First-principles data

At the hybrid DFT (HSE06) level, O₄SnSr₂ in #14 (+0.8% uniaxial strain parallel to [010]) shows a calculated band gap of 4.1 eV. As measured, unstrained O4SnSr2 (Cmce) has an optical gap of 4.6 eV (roughly, at an unstated temperature, by optical absorption). According to DFT-LDA, MoS₄Tl₄ in #215 has a calculated band gap of 0.0 eV. At the DD-RSH-CAM level, CNORb in #160 shows a calculated band gap of 8.8 eV. At the DFT (r2SCAN) level, CNTiV in #160 (using the VHfCN cell parameters) shows a calculated band gap of 0.0 eV. According to hybrid DFT (HSE06), ordered WSe₁.₆Te₀.₄ in #156 has a calculated band gap of 0.0 eV. According to hybrid DFT (HSE06), HfMgPtZn in #216 has a calculated band gap of 0.0 eV. At the HSE12s level, IrMnP in #189 shows a calculated band gap of 0.0 eV. At the RS-DDH level, Ca₂SSb₂Sr₂ in #139 (applied [001]–[110] shear of +6.75%) shows a calculated band gap of 1.3 eV. At the DFT (r2SCAN) level, Mg4RhNi2Ag in R-3m shows a calculated band gap of 0.0 eV. At the WC level, LaAgSeSO8 in P3m1 shows a calculated band gap of 2.6 eV. At the HSE06+D3(BJ) level, InTe₆Y₃ in #160 shows a calculated band gap of 0.9 eV. At the hybrid DFT (HSE06) level, RbKZrCl6 in I-4 shows a calculated band gap of 5.1 eV. According to hybrid DFT (HSE06), A-Gd₂O₃ (biaxial ε∥ = +1.6%, (112̄0) plane) (remark: doubtful: the k-points may have missed a band edge, or a crossing of bands) has a calculated band gap of 5.5 eV. When unstrained Gd2O3 (cubic, Ia-3) is measured, the band gap is 5.4 eV. According to DFT (PBEsol), Mg₂Ni₃Pt₃ in #47 has a calculated band gap of 0.0 eV. At the hybrid DFT (HSE06) level, MgMoN₂ in #156 (ordered P3m1 structure with 25% unlike-atom pairs) shows a calculated band gap of 0.0 eV. According to HISS+SOC, C₄H₄GaI₃N₂ in #2 (under biaxial strain of -3.6% in the (010) plane, other dimensions fixed) has a calculated band gap of 3.5 eV. According to r2SCAN+D3(BJ), C₈H₉NSe in #2 has a calculated band gap of 2.2 eV. At the hybrid DFT (HSE06) level, CdCu₂Se₂Te₂Ti in #42 shows a calculated band gap of 1.1 eV. At the HSE06+D3 level, BI₃ in #176 (under 8 GPa pressure) shows a calculated band gap of 2.5 eV. At the hybrid DFT (HSE06) level, YLuO3 in R-3c shows a calculated band gap of 4.8 eV. At the GW (G0W0 from PBE) level, BaHf₂O₆Pb in #25 shows a calculated band gap of 4.4 eV. At the hybrid DFT (HSE06) level, Mn5C2 in C2/c shows a calculated band gap of 0.0 eV. At the TASK level, BaCdBiCl in P4/nmm shows a calculated band gap of 0.2 eV. At the optPBE-vdW level, Ga3In4As4Sb3 in R3m (at 2 GPa) shows a calculated band gap of 0.0 eV.